Simulation summary

PET-OMat-S (machine-learned potential) run on Y2SeS2 (C2/c) finished: volume = 27.3 Å³/atom
PET-OMat-S (machine-learned potential) run on RhTeS2 (No. 12), +2.4% biaxial strain parallel to (001) finished: volume = 22.1 Å³/atom
PET-OMAD-S (machine-learned potential) run on palladium monosilicide (No. 129) finished: volume = 14.0 Å³/atom [experimental value: PdSi (Pnma): volume 14.65 Å³/atom (diffraction)]
mBEEF run on dihafnium sulfide (No. 194), -1.2% biaxial strain parallel to (10-10) finished: volume = 18.7 Å³/atom
GGA-PBEsol run on aluminum monoxycarbide (No. 166), +2% biaxial strain parallel to (11-20) finished: volume = 10.3 Å³/atom
PET-MAD-S 1.6+D3(BJ) (machine-learned potential) run on β-V2O5 (P21/m), -1.2% uniaxial strain along [100] finished: volume = 11.1 Å³/atom [experimental value: unstrained V2O5 (Pmmn): volume 12.91 Å³/atom (diffraction)]
DFT-LDA run on indium disilicate (No. 12) finished: volume = 11.7 Å³/atom [experimental value: volume 11.89 Å³/atom (300 K, diffraction)]
PET-MAD-S 1.6 (machine-learned potential) run on NiAs-type AlAs (P63/mmc), +1.2% biaxial strain in the (0001) plane finished: volume = 18.5 Å³/atom [experimental value: unstrained AlAs (F-43m): volume 22.67 Å³/atom (diffraction)]
BEEF-vdW run on Ta2TiRh9 (No. 164) finished: volume = 14.8 Å³/atom
r2SCAN+D3(BJ) run on SiGeS3Se (No. 1) finished: volume = 26.1 Å³/atom
BLYP run on LaYO4 (Cm) finished: volume = 14.9 Å³/atom
DFT-LDA run on PbGe3O8 (Cmmm) finished: volume = 10.2 Å³/atom
Stillinger-Weber (force field) run on zinc-blende mercury selenide, -2% biaxial strain parallel to (110) finished: volume = 27.6 Å³/atom [experimental value: unstrained HgSe (F-43m): volume 28.15 Å³/atom (diffraction)]
BEEF-vdW run on Ag5In (No. 155) finished: volume = 19.3 Å³/atom
SevenNet-0 (machine-learned potential) run on SiTiN2O (No. 107) finished: volume = 12.7 Å³/atom
r²SCAN run on Mg2Sc2Cu (I4/mmm), -1% uniaxial strain along [100] finished: volume = 20.6 Å³/atom
GGA-PBEsol run on scheelite-type zirconium germanate, at p = 5 GPa finished: volume = 10.2 Å³/atom [experimental value: ZrGeO4 (I41/a) at ambient pressure: volume 10.41 Å³/atom (diffraction)]
SOGGA run on NaCa2SbO (P4/mmm) finished: volume = 20.7 Å³/atom
rVV10 run on epsilon-indium monoselenide, +1% [11-20] uniaxial strain finished: volume = 30.8 Å³/atom
PET-OMat-S (machine-learned potential) run on TiMoN2 (No. 59) finished: volume = 9.8 Å³/atom
GGA-PBEsol run on TaTiPd4Zn2 (Cmmm) (remark: doubtful: it relaxed to a cell whose proportions differ from the given one's by over 8%) finished: volume = 14.5 Å³/atom
DFT-LDA run on MnV3P2 (I4mm) finished: volume = 12.0 Å³/atom
GGA-PBEsol run on Ca2SSe (No. 123) finished: volume = 23.8 Å³/atom
rVV10 run on HfTiSe4 (No. 10) finished: volume = 24.1 Å³/atom